Crystal  Symmetry  lab value  Functional  Remark  Result
AgAuNa₂Zn₂  P-6m2, #187  -  SevenNet-l3i5 (machine-learned potential)  doubtful: it relaxed to a cell whose proportions differ from the given one's by over 8%  bulk modulus B 35 GPa
hexagonal SeZn  -  SeZn (zinc blende, F-43m): highest zone-centre phonon = 205 cm⁻¹ (powder, 300 K, Raman scattering)  DFT-PBE  without LO-TO splitting  highest optical phonon frequency at Γ 202 1/cm
K2TaNbO6  P4/mmm  -  DFT-PBE  -  computed lowest direct bandgap 2.008 eV
CeLi₂P₂  P4/nmm, #129  -  DFT-PBEsol  -  electronic DOS in a window of about ±0.2 eV centered on the Fermi energy 1.413 states/eV per atom; spin polarisation in the vicinity of the Fermi level 86.73 %; maximum spin magnetic moment on a single atom 0.805 μ_B